Simulation summary

Sc2Ru3Si4 [C2/c] | r²SCAN | cell volume per atom: 15 Å³ per atom; vs experiment: volume = 14.74 Å³/atom (293 K, diffraction)
NbMoC [Fdd2, No. 43] | r²SCAN | cell volume per atom: 13 Å³ per atom
WNi2 [Immm, No. 71] | r²SCAN | cell volume per atom: 12 Å³ per atom
MgZrNiZn3 [R3m, No. 160] | r²SCAN | cell volume per atom: 15 Å³ per atom